DFT results

## Lu (space group P63/mmc)
PBEsol results
cell volume per atom: 28 Å³ per atom
experimental value: volume = 29.69 Å³/atom (diffraction)

## Cd2SSe (space group P3m1)
r²SCAN results
cell volume per atom: 27 Å³ per atom

## MgO6Zn5 (space group Cm)
SevenNet-l3i5 (machine-learned potential) results
formation energy per atom: -1.6 eV per atom

## L12 TaCo3 (space group Pm-3m)
PBE results
N(E) within ~0.2 eV of EF: 0.894 states/eV per atom
average Fermi velocity: 2.661 10⁵ m/s

## O5Ta2 (space group Pbam)
revTPSS results
theoretical electronic band gap: 3.0 eV
experimental value: O5Ta2 (orthorhombic): band gap = 4.1 eV

## N6Nb4TaV (space group P-6)
r²SCAN results
cell volume per atom: 11 Å³ per atom

## MnCdC2O6 (space group R-3)
PBEsol results
electron effective mass: 0.81 mₑ

## LuNbO4 (space group P-4m2)
LDA results
remark: doubtful: it includes the strain energy of another functional's geometry
formation energy per atom: -3.4 eV per atom